Computed values

Formula  Symmetry  System  experimental value  Theory  Remark  Result
CoNi2In  I-4m2, No. 119  -  -  DFT-PBEsol  -  density of electronic states g(E) within roughly 0.2 eV on either side of the Fermi level 1.267 states/eV per atom; Fermi-surface average of vF 1.828 10⁵ m/s; spin polarisation near the Fermi level -69.99 %; largest on-site spin moment 1.189 μ_B
InBi  P4/nmm  +2.4% biaxial strain in the (110) plane  -  AM05  doubtful: the k-mesh, or the interpolation on it, may be too coarse  density of electronic states g(E) within roughly 0.2 eV on either side of the Fermi level 0.262 states/eV per atom; Fermi-surface average of vF 5.505 10⁵ m/s
Ti2Se3  R-3m  -1% uniaxial strain along [11-20]  -  rVV10  -  density of electronic states g(E) within roughly 0.2 eV on either side of the Fermi level 1.115 states/eV per atom; energy relative to the unstrained structure 0.637 meV/atom; axial stress under uniaxial loading (tensile positive) -0.816 GPa
Ag6AlSn3  Cm, No. 8  -  -  DFT-r2SCAN  doubtful  density of electronic states g(E) within roughly 0.2 eV on either side of the Fermi level 0.278 states/eV per atom
ordered Hf0.75Zr0.25P  P3m1, No. 156  -  -  DFT (LDA)  -  density of electronic states g(E) within roughly 0.2 eV on either side of the Fermi level 0.269 states/eV per atom
CsNbCl3  P63/mmc  on the lattice of CsVCl3  -  rSCAN  doubtful: the k-mesh, or the interpolation on it, may be too coarse  density of electronic states g(E) within roughly 0.2 eV on either side of the Fermi level 0.572 states/eV per atom
VIr3  Pm-3m, No. 221  -  -  DFT-HSE06  -  density of electronic states g(E) within roughly 0.2 eV on either side of the Fermi level 0.331 states/eV per atom; Fermi-surface average of vF 6.841 10⁵ m/s
LaAu4Ga3  P4/mmm, No. 123  -  -  DFT-HSE06  -  density of electronic states g(E) within roughly 0.2 eV on either side of the Fermi level 0.414 states/eV per atom
SmNiSi  I41md, No. 109  -  -  DFT-r2SCAN  -  density of electronic states g(E) within roughly 0.2 eV on either side of the Fermi level 1.468 states/eV per atom; spin polarisation near the Fermi level 58.60 %; largest on-site spin moment 5.183 μ_B
V2Pt3  Immm, No. 71  at a pressure of 3 GPa  -  DFT (LDA)  -  density of electronic states g(E) within roughly 0.2 eV on either side of the Fermi level 0.829 states/eV per atom
beta-WB  Cmcm, No. 63  ε_[010] = +1.6%, uniaxial  -  BEEF-vdW  -  density of electronic states g(E) within roughly 0.2 eV on either side of the Fermi level 0.429 states/eV per atom; Fermi-surface average of vF 6.332 10⁵ m/s; energy relative to the unstrained structure 2.641 meV/atom; axial stress under uniaxial loading (tensile positive) 4.660 GPa
L12 Pt3Ag  -  ε_[110] = -0.5%, uniaxial  -  SCAN  doubtful  density of electronic states g(E) within roughly 0.2 eV on either side of the Fermi level 0.857 states/eV per atom
Zr3Ga4  Immm, No. 71  -  -  SG4  -  density of electronic states g(E) within roughly 0.2 eV on either side of the Fermi level 0.457 states/eV per atom
YRu2Cd3  P6/mmm, No. 191  -  -  PBEsol+SOC  -  density of electronic states g(E) within roughly 0.2 eV on either side of the Fermi level 1.067 states/eV per atom
HfTe2  P63mc, No. 186  -  -  WC  -  density of electronic states g(E) within roughly 0.2 eV on either side of the Fermi level 0.281 states/eV per atom
TiCu3  Fm-3m, No. 225  -  -  rSCAN  -  density of electronic states g(E) within roughly 0.2 eV on either side of the Fermi level 0.725 states/eV per atom; Fermi-surface average of vF 3.442 10⁵ m/s
C15 HfW2  Fd-3m  on the lattice of TaW2  -  r2SCAN+rVV10  -  density of electronic states g(E) within roughly 0.2 eV on either side of the Fermi level 0.367 states/eV per atom
BaSrNiSbO6  F-43m, No. 216  (001) biaxial strain, ε∥ = +2%, ε⊥ = 0  -  DFT-r2SCAN  -  density of electronic states g(E) within roughly 0.2 eV on either side of the Fermi level 0.170 states/eV per atom; energy relative to the unstrained structure 10.06 meV/atom; average in-plane stress (tensile positive) 6.522 GPa
hexagonal close-packed Ta  -  -  -  SCAN  -  density of electronic states g(E) within roughly 0.2 eV on either side of the Fermi level 1.204 states/eV per atom; Fermi-surface average of vF 5.201 10⁵ m/s
CoNiAl2  Fm-3m, No. 225  cell parameters taken from NiAgAl2  -  PBEsol+SOC  -  density of electronic states g(E) within roughly 0.2 eV on either side of the Fermi level 0.626 states/eV per atom; largest on-site spin moment 0.717 μ_B; highest atom-resolved orbital moment mL in absolute value 0.046 μ_B
hexagonal Ni3Sn  -  -  -  BLYP  -  density of electronic states g(E) within roughly 0.2 eV on either side of the Fermi level 0.588 states/eV per atom
Sc3PdNi2  P4/mmm, No. 123  -  -  LDA (VWN)  -  density of electronic states g(E) within roughly 0.2 eV on either side of the Fermi level 0.626 states/eV per atom
V2Se  P4/nmm, No. 129  +2.4% strain along the [001] axis, no transverse cell relaxation  -  rev-vdW-DF2  -  density of electronic states g(E) within roughly 0.2 eV on either side of the Fermi level 0.858 states/eV per atom; energy relative to the unstrained structure 1.797 meV/atom; axial stress under uniaxial loading (tensile positive) 1.435 GPa
Ni  Fm-3m  +1% biaxial strain in the (110) plane  unstrained Ni (Fm-3m): ordered moment = 0.62 μB (for Ni, neutron scattering)  PBEsol+SOC  -  density of electronic states g(E) within roughly 0.2 eV on either side of the Fermi level 1.695 states/eV per atom; largest on-site spin moment 0.612 μ_B; highest atom-resolved orbital moment mL in absolute value 0.046 μ_B